Simulation summary

At the HSE06 level, Ca2HgO3 (calcium mercury oxide) in #166 shows a calculated lowest direct bandgap of 3.988 eV. At the PET-OMat-S+D3(BJ) (machine-learned potential) level, In3GaSe4I4 in #1 shows a B0 of 16 GPa. According to DD-r2SCANH, Li2PbGeS4 in #121 (under uniaxial strain of +2.4% in the [001] direction, other dimensions fixed) has a calculated electronic band gap of 3.42 eV. As measured, unstrained Li2PbGeS4 (I-42m) has an optical gap of 2.41 eV (reported as an indirect gap, at an unstated temperature). At the r²SCAN level, ScBiAs2O8 in #30 shows a mean electronic dielectric constant ε∞ of 4.536 and an isotropically averaged refractive index n(λ → ∞) of 2.130. At the PET-OMat-S (machine-learned potential) level, Nb2WB6 in R-3m (on the lattice of Mo2WB6) (remark: without LO-TO splitting) shows a top zone-centre optical mode of 895 cm⁻¹. At the MS0 level, Hf2AuB2 (hafnium gold boride) in #65 shows a DOS near EF (about ±0.2 eV) of 0.386 states/eV per atom. According to r2SCAN+SOC, intermetallic MgLaMn2Al in #22 has a DOS near EF (about ±0.4 eV) of 0.794 states/eV per atom, a largest atomic spin magnetic moment of 2.211 Bohr magnetons and a largest orbital moment magnitude on any atom of 0.007 Bohr magnetons. At the PBEsol level, Ga4PNSb2 in Amm2 shows a formation enthalpy of 0.00 eV/atom. According to PBEsol, MgCdZn2S4 (magnesium cadmium zinc sulfide) in #8 ((001) in-plane biaxial strain of +0.8%) has a strain-induced change in total energy of 0.720 meV per atom and a mean in-plane stress σ∥ (positive = tensile) of 0.674 GPa. According to r²SCAN, intermetallic CrFe2Pd2 in #139 (remark: doubtful) has a length of lattice vector a of 2.712 angstrom, a lattice constant c of 18.63 angstrom, a ρ_calc of 9.125 g/cm3, an average nearest-neighbour interatomic distance of 2.635 angstrom, a minimum first-shell distance around Cr of 2.634 angstrom and a longest Cr–X distance (X = first-shell neighbor) of 2.712 angstrom. According to HSE06, NiAs-type BaO in P63/mmc (-1.2% uniaxial strain along [1-100]) (remark: without LO-TO splitting) has a top zone-centre optical mode of 439 cm⁻¹. Experiment gives unstrained BaO (Fm-3m) a highest zone-centre phonon of 146 cm⁻¹ (infrared TO mode). At the HISS level, Ga2Al2As3Sb in #5 shows a B0 of 74 GPa. According to LDA, Cu2GeTe3 in Imm2 (-2.25% uniaxial strain along [001]) has a DOS near EF (about ±0.2 eV) of 0.180 states/eV per atom, a strain-induced change in total energy of 1.681 meV per atom and a uniaxial tensile stress (negative in compression) of -0.855 GPa. At the PET-OMat-S (machine-learned potential) level, MoSnO4 in P213 (+3% biaxial strain in the (001) plane) shows an average volume per atom of 19.0 Å³ per atom. According to HSE06, GaNbO4 (gallium niobium oxide) in #216 has an electron effective mass m* of 0.77 m0. At the r²SCAN level, TaNbGe (tantalum niobium germanide) in #69 (uniaxial strain ∥ [001]: -2%) shows a longest Ta–X distance (X = first-shell neighbor) of 3.311 angstrom and a strain averaged over the two transverse directions of 0.608 %. At the r²SCAN level, GaSiSb in P-3m1 shows a ρ_calc of 4.719 g/cm3, an average nearest-neighbour interatomic distance of 2.507 angstrom, a length of lattice vector a of 4.160 angstrom, a lattice constant c of 10.31 angstrom and an average of the 4 shortest interatomic distances from the Si site of 2.517 angstrom. According to PBEsol, CsK2InCl4 (cesium potassium indium chloride) in #10 (lattice fixed to that of RbK2InCl4) has a frequency of the lowest Γ-point optical mode (negative values denote imaginary frequencies) of 26.49 cm⁻¹. According to LDA, intermetallic PtAgCu in #156 has an average volume per atom of 14.0 Å³ per atom. At the rev-vdW-DF2 level, LuSc2AlN4 (lutetium scandium aluminum nitride) in #160 (remark: doubtful: it includes the strain energy of another functional's geometry) shows a formation enthalpy of -1.90 eV/atom. At the DD-RSH-CAM level, Sn2Ge2Se3Te in Pm (+4.5% uniaxial strain along [010]) shows a calculated electronic band gap of 0.93 eV. According to PBEsol, Ti2NiSi2 (titanium nickel silicide) in #127 has an average volume per atom of 13.6 Å³ per atom. According to WC, Cs3ClBr2 in #164 (remark: doubtful) has an orientationally averaged effective hole mass (harmonic average) of 2.204 m0. At the HSE06 level, ScZrTi2As2 (scandium zirconium titanium arsenide) in #107 shows a c33 of 264.4 GPa, a c44 of 90.80 GPa, a Voigt-Reuss-Hill Poisson ratio ν_VRH of 0.242, a longitudinal acoustic velocity (polycrystalline average) of 6.373 km s⁻¹, a transverse wave speed cT in a polycrystalline solid of 3.717 km s⁻¹ and an elastic-constant Debye temperature TD of 472.1 K. At the LAK level, intermetallic HfPd2Al in #139 shows a formation enthalpy of -0.73 eV/atom. At the r2SCAN+rVV10 level, BeZn3Hg2S5Se in #8 shows an electron effective mass m* of 0.15 m0. At the PBEsol level, CsRb3TeHI in #44 (strained +4.5% in shear between [100] and [010]) shows a strain-induced change in total energy of 1.598 meV per atom and a shear stress of 0.278 GPa. At the PBEsol level, intermetallic Ni6Au3ZnCu2 in #12 shows a net magnetic moment μ of 0.17 μB per atom. According to r²SCAN, InHOSe in #11 has a formation enthalpy of -1.08 eV/atom. At the PBEsol level, Sn2GeSi in #25 ((001) in-plane biaxial strain of -0.75%) shows a DOS near EF (about ±0.2 eV) of 0.069 states/eV per atom, a strain-induced change in total energy of 0.904 meV per atom and a mean in-plane stress σ∥ (positive = tensile) of -0.703 GPa. At the r²SCAN level, Ba2CaSr3F6 (barium calcium strontium fluoride) in #12 shows a ρ_calc of 3.657 g/cm3, an average nearest-neighbour interatomic distance of 2.463 angstrom, a length of lattice vector a of 7.398 angstrom, a b lattice parameter of 12.79 angstrom, a lattice constant c of 7.085 angstrom and an angle β between the conventional lattice vectors a and c of 110.5 °. According to r²SCAN, Y4S2TeSeH4 in #12 (lattice fixed to that of La4S2TeSeH4) has a frequency of the lowest Γ-point optical mode (negative values denote imaginary frequencies) of 69.25 cm⁻¹, a mean electronic dielectric constant ε∞ of 7.475 and an isotropically averaged refractive index n(λ → ∞) of 2.734.